Computed values

Task: estimate the DFT-HSE06 result for o-LiMnO$_2$.
Answer: calculated energy band gap 3.07 eV

Task: estimate the DFT-PBE result for a 2D sheet of CdNiTiTe$_4$ (biaxially strained in plane by +1%).
Answer: mean nearest-neighbour distance 2.758 Å, separation of the outermost nuclei along the surface normal 10.62 Å, minimum distance from Ti to its nearest neighbors 2.763 Å and maximum first-shell Ti–neighbour separation r$_{max}$ 2.895 Å

Q: What does DFT-PBE give for hexagonal HfN (space group P6$_3$/mmc, no. 194)?
A: The average DOS within approximately ±0.2 eV of the Fermi level is 0.354 states/eV per atom and the average electron speed at the Fermi level is 5.757 10⁵ m/s.

Q: What does DFT-PBE give for monoclinic TaWSi$_4$ (space group C2/m, no. 12) (uniaxial [100] strain of +1.5%)?
A: The volume per atom is 14.3 Å^3/atom.

Task: estimate the DFT-PBE result for Mn3AlC (space group Pm-3m).
Answer: volume per atom 11.0 Å^3/atom

Task: estimate the DFT-r2SCAN result for La2LuAl3O9 (space group Cmmm) (at 3 GPa).
Answer: average electron effective mass 0.52 mₑ

Q: What does SCAN give for a sheet of NiO2?
A: The calculated direct gap E$_g$,dir is 2.221 eV.

Q: What does DFT-PBE give for monoclinic Ag$_5$CuSn$_2$ (space group Pm, no. 6) (uniaxial [100] strain of +3%)?
A: The average DOS within approximately ±0.2 eV of the Fermi level is 0.308 states/eV per atom, the elastic strain energy is 3.167 meV/atom and the uniaxial stress σ (positive in tension) is 1.571 GPa.

Q: What does DFT-PBEsol give for monoclinic HfSiO$_4$ (space group C2, no. 5)?
A: The volume per atom is 22.9 Å^3/atom.
When HfSiO4 (I41/amd) is measured, the volume is 10.73 Å³/atom (diffraction).

Task: estimate the PBE0@PBE result for rhombohedral Rb$_2$SBr$_3$I$_3$ (space group R3m, no. 160).
Answer: calculated energy band gap 2.19 eV

Task: estimate the PET-MAD-S 1.6 (machine-learned potential) result for A15 Ti$_3$Au.
Answer: lowest ω$_{opt}$(Γ) (< 0 if imaginary) 101.0 1/cm

Q: What does rSCAN give for Sr2ScNbO6 (space group Pmm2) (on the lattice of Ba2ScNbO6) (remark: doubtful)?
A: The hole effective mass m$_h$* harmonically averaged over directions is 1.548 mₑ.